Calculated properties

diiron phosphide (Pnma, #62) / PBEsol / net magnetic moment μ: 0.50 Bohr magnetons per atom; vs experiment: Fe2P (hexagonal Fe2P type, P-62m): saturation moment per atom = 0.9567 μB (magnetisation)
AgAlSSe (Cc, #9), -1.5% biaxial strain in the (010) plane / PBE / harmonic mean of the directional hole effective masses: 0.508 m₀ / strain energy: 2.937 meV/atom / mean in-plane stress σ∥ (positive = tensile): -1.296 GPa